PbGe5 (P3m1, No. 156) | PET-OMat-S (machine-learned potential) | volume 27.1 Å³ per atom
SrMgZnSi2 (I-4m2) | DFT-PBEsol | volume 20.2 Å³ per atom
InZr3 (Pmmm, No. 47) | WC | volume 22.0 Å³ per atom [lab value: InZr3 (Pm-3m): volume = 22.18 Å³/atom (diffraction)]
BaSrTe2 (P4/mmm), -2% uniaxial strain along [001] | PET-OMat-S (machine-learned potential) | volume 40.8 Å³ per atom
LaRbO2 (R3m, No. 160) | PET-MAD-S 1.6 (machine-learned potential) | volume 19.8 Å³ per atom [lab value: LaRbO2 (R-3m): volume = 19.82 Å³/atom (diffraction)]
ZnMg2O3 (I4/mmm, No. 139), uniaxial strain ∥ [110]: +1.2% | DFT-r2SCAN | volume 9.5 Å³ per atom
NaCsPo (P4/nmm, No. 129) | DFT-HSE06 | volume 43.4 Å³ per atom
MnPt8 (I4/mmm) | r2SCAN+rVV10 | volume 15.0 Å³ per atom
AlRh4Ti5 (P4/mmm, No. 123) | DFT-r2SCAN | volume 15.0 Å³ per atom
Ga5InTe3Se3 (Cm, No. 8), uniaxial strain ∥ [010]: +2% | r2SCAN+D3(BJ) | volume 28.8 Å³ per atom
ZnTi2Zr3 (P4/mmm, No. 123) | vdW-DF-cx | volume 19.1 Å³ per atom
Cs2H2FCl3 (Fmm2, No. 42), uniaxial strain ∥ [100]: +2.4% | AM05 | volume 29.6 Å³ per atom
Al2Ru (Cmcm, No. 63) | DFT (LDA) | volume 13.4 Å³ per atom
Ga2CaSiN4 (I-42m, No. 121) | DFT-r2SCAN | volume 11.7 Å³ per atom
HgCdTe2 (R3m, No. 160) | DFT-HSE06 | volume 35.3 Å³ per atom
Cu4ZnNb (F-43m, No. 216) | PET-OMat-S (machine-learned potential) | volume 13.4 Å³ per atom
anti-ReO3 cuprous nitride | PBEsol+U | volume 13.2 Å³ per atom [lab value: volume = 13.87 Å³/atom (diffraction)]
ZrHfN2 (P63/mmc, No. 194) | PET-OMat-S (machine-learned potential) | volume 12.0 Å³ per atom
germanium(IV) fluoride (GeF4) (I-43m, No. 217), pressurized to 2 GPa | PBEsol+D3 | volume 13.8 Å³ per atom [lab value: GeF4 (I-43m) at ambient pressure: volume = 16.50 Å³/atom (diffraction)]
Ti3Mo2Pt (P4/mmm) | EAM (force field) | volume 16.4 Å³ per atom
Bi2Mg2O7 (C2/m, No. 12) | MACE-MPA-0 (machine-learned potential) | volume 15.6 Å³ per atom
Zn2MgSSe2 (Cmc21, No. 36) | DFT-PBEsol | volume 22.5 Å³ per atom
KSeO4 (P-1) | DFT-HSE06 | volume 18.3 Å³ per atom
SnSiGe2 (Pmm2, No. 25), uniaxial strain ∥ [100]: -2.4% | SCAN+rVV10 | volume 24.2 Å³ per atom
L21 Fe2TiGe | MS-PBEl | volume 11.9 Å³ per atom
yttrium pyrogermanate (Y2Ge2O7) (C2/m, No. 12) | MS1 | volume 14.1 Å³ per atom [lab value: Y2Ge2O7 (P41212): volume = 13.02 Å³/atom (diffraction)]
RbCsTeF6 (P3, No. 143), (0001) in-plane biaxial strain of -1% | DFT (LDA) | volume 17.3 Å³ per atom
chalcopyrite zinc tin nitride (I-42d, No. 122) | DFT-PBEsol | volume 13.4 Å³ per atom
Ga2AlInP3As (Pm, No. 6) | DFT-r2SCAN | volume 22.2 Å³ per atom
Zr3HfCN3 (Pmm2, No. 25) | vdW-DF | volume 12.6 Å³ per atom
CuAu-I AlGaAs2, pressurized to 8 GPa | DFT (LDA) | volume 20.5 Å³ per atom
GaNb2P (R-3m, No. 166) | r2SCAN+SOC | volume 17.1 Å³ per atom